{"compound": "orthorhombic TeO2", "space_group": "Pbcn", "method": "a learned potential, harmonic, on a structure that the potential relaxed and DFT didn't", "lowest Γ-point optical phonon frequency from a machine-learned potential (negative if imaginary) [1/cm]": 20, "ML-potential frequency of the top Gamma-point phonon excluding the LO shift [1/cm]": 719, "MLIP-predicted frequency of the softest cell-doubling mode (negative for an unstable mode) [1/cm]": 20, "largest imaginary phonon frequency from a machine-learning potential (given as negative, 0 if none) [1/cm]": 0, "maximum phonon frequency (machine-learning potential) [1/cm]": 752, "⟨ω_ph⟩ (ML potential) [1/cm]": 356, "experiment": "TeO2 (P43212): highest zone-centre phonon = 786 cm⁻¹ (single crystal, 85 K, Raman scattering)"}
{"compound": "orthorhombic Mn3CoSb5", "space_group": "Cmc21", "method": "PET-OMat, harmonic, on a structure that the potential relaxed and DFT didn't", "lowest Γ-point optical phonon frequency from a machine-learned potential (negative if imaginary) [1/cm]": 36, "ML-potential frequency of the top Gamma-point phonon excluding the LO shift [1/cm]": 240, "MLIP-predicted frequency of the softest cell-doubling mode (negative for an unstable mode) [1/cm]": 18, "largest imaginary phonon frequency from a machine-learning potential (given as negative, 0 if none) [1/cm]": 0, "maximum phonon frequency (machine-learning potential) [1/cm]": 240, "⟨ω_ph⟩ (ML potential) [1/cm]": 141}
{"compound": "Rh2PdSi3", "space_group": "Pnma", "method": "PET-MAD, harmonic, on a structure that the potential relaxed and DFT didn't", "lowest Γ-point optical phonon frequency from a machine-learned potential (negative if imaginary) [1/cm]": 91, "ML-potential frequency of the top Gamma-point phonon excluding the LO shift [1/cm]": 428, "MLIP-predicted frequency of the softest cell-doubling mode (negative for an unstable mode) [1/cm]": 54, "largest imaginary phonon frequency from a machine-learning potential (given as negative, 0 if none) [1/cm]": 0, "maximum phonon frequency (machine-learning potential) [1/cm]": 428, "⟨ω_ph⟩ (ML potential) [1/cm]": 232}
{"compound": "Ag2PtMoTe6", "space_group": "P3", "method": "PET-MAD, harmonic, on a structure that the potential relaxed and DFT didn't", "lowest Γ-point optical phonon frequency from a machine-learned potential (negative if imaginary) [1/cm]": 1, "ML-potential frequency of the top Gamma-point phonon excluding the LO shift [1/cm]": 286, "MLIP-predicted frequency of the softest cell-doubling mode (negative for an unstable mode) [1/cm]": -1, "maximum phonon frequency (machine-learning potential) [1/cm]": 286}
{"compound": "YNiNbO5", "space_group": "Pc", "method": "PET-OMat, harmonic, on a structure that the potential relaxed and DFT didn't", "lowest Γ-point optical phonon frequency from a machine-learned potential (negative if imaginary) [1/cm]": -25, "ML-potential frequency of the top Gamma-point phonon excluding the LO shift [1/cm]": 816, "MLIP-predicted frequency of the softest cell-doubling mode (negative for an unstable mode) [1/cm]": -27, "largest imaginary phonon frequency from a machine-learning potential (given as negative, 0 if none) [1/cm]": -27, "maximum phonon frequency (machine-learning potential) [1/cm]": 816}
{"compound": "orthorhombic Sr2Mg3O5", "space_group": "Cmcm", "method": "PET-MAD, harmonic, on a structure that the potential relaxed and DFT didn't", "lowest Γ-point optical phonon frequency from a machine-learned potential (negative if imaginary) [1/cm]": 13, "ML-potential frequency of the top Gamma-point phonon excluding the LO shift [1/cm]": 699, "MLIP-predicted frequency of the softest cell-doubling mode (negative for an unstable mode) [1/cm]": 6, "largest imaginary phonon frequency from a machine-learning potential (given as negative, 0 if none) [1/cm]": 0, "maximum phonon frequency (machine-learning potential) [1/cm]": 699, "⟨ω_ph⟩ (ML potential) [1/cm]": 336}
{"compound": "Cu2SiO3(SeO3)", "space_group": "P-1", "method": "PET-OMat, harmonic, on a structure that the potential relaxed and DFT didn't", "lowest Γ-point optical phonon frequency from a machine-learned potential (negative if imaginary) [1/cm]": 15, "ML-potential frequency of the top Gamma-point phonon excluding the LO shift [1/cm]": 1224, "MLIP-predicted frequency of the softest cell-doubling mode (negative for an unstable mode) [1/cm]": 8, "largest imaginary phonon frequency from a machine-learning potential (given as negative, 0 if none) [1/cm]": 0, "maximum phonon frequency (machine-learning potential) [1/cm]": 1224, "⟨ω_ph⟩ (ML potential) [1/cm]": 380}
{"compound": "BaPt5In2", "space_group": "Pnnm", "method": "PET-MAD, harmonic, on a structure that the potential relaxed and DFT didn't", "lowest Γ-point optical phonon frequency from a machine-learned potential (negative if imaginary) [1/cm]": 32, "ML-potential frequency of the top Gamma-point phonon excluding the LO shift [1/cm]": 179, "MLIP-predicted frequency of the softest cell-doubling mode (negative for an unstable mode) [1/cm]": 21, "largest imaginary phonon frequency from a machine-learning potential (given as negative, 0 if none) [1/cm]": 0, "maximum phonon frequency (machine-learning potential) [1/cm]": 187, "⟨ω_ph⟩ (ML potential) [1/cm]": 102}
{"compound": "V2O5", "space_group": "P21/c", "method": "a learned potential, harmonic, on a structure that the potential relaxed and DFT didn't", "lowest Γ-point optical phonon frequency from a machine-learned potential (negative if imaginary) [1/cm]": -186, "ML-potential frequency of the top Gamma-point phonon excluding the LO shift [1/cm]": 987, "MLIP-predicted frequency of the softest cell-doubling mode (negative for an unstable mode) [1/cm]": -159, "largest imaginary phonon frequency from a machine-learning potential (given as negative, 0 if none) [1/cm]": -186, "maximum phonon frequency (machine-learning potential) [1/cm]": 1064, "experiment": "V2O5 (layered V2O5 (PDF 41-1426), Pmmn): highest zone-centre phonon = 996 cm⁻¹ (powder, operando Raman spectroscopy)"}
{"compound": "tetragonal Ti5W3In2", "space_group": "P4/mmm", "method": "PET-OMat, harmonic, on a structure that the potential relaxed and DFT didn't", "lowest Γ-point optical phonon frequency from a machine-learned potential (negative if imaginary) [1/cm]": 13, "ML-potential frequency of the top Gamma-point phonon excluding the LO shift [1/cm]": 298, "MLIP-predicted frequency of the softest cell-doubling mode (negative for an unstable mode) [1/cm]": 6, "largest imaginary phonon frequency from a machine-learning potential (given as negative, 0 if none) [1/cm]": 0, "maximum phonon frequency (machine-learning potential) [1/cm]": 298, "⟨ω_ph⟩ (ML potential) [1/cm]": 168}
{"compound": "orthorhombic Ge2Te", "space_group": "Cmcm", "method": "PET-MAD, harmonic, on a structure that the potential relaxed and DFT didn't", "lowest Γ-point optical phonon frequency from a machine-learned potential (negative if imaginary) [1/cm]": 39, "ML-potential frequency of the top Gamma-point phonon excluding the LO shift [1/cm]": 278, "MLIP-predicted frequency of the softest cell-doubling mode (negative for an unstable mode) [1/cm]": 14, "largest imaginary phonon frequency from a machine-learning potential (given as negative, 0 if none) [1/cm]": 0, "maximum phonon frequency (machine-learning potential) [1/cm]": 278, "⟨ω_ph⟩ (ML potential) [1/cm]": 150}
{"compound": "CoGa2VTe6", "space_group": "R-3m", "method": "PET-OMat, harmonic, on a structure that the potential relaxed and DFT didn't", "lowest Γ-point optical phonon frequency from a machine-learned potential (negative if imaginary) [1/cm]": 3, "ML-potential frequency of the top Gamma-point phonon excluding the LO shift [1/cm]": 239, "MLIP-predicted frequency of the softest cell-doubling mode (negative for an unstable mode) [1/cm]": 2, "largest imaginary phonon frequency from a machine-learning potential (given as negative, 0 if none) [1/cm]": 0, "maximum phonon frequency (machine-learning potential) [1/cm]": 239, "⟨ω_ph⟩ (ML potential) [1/cm]": 124}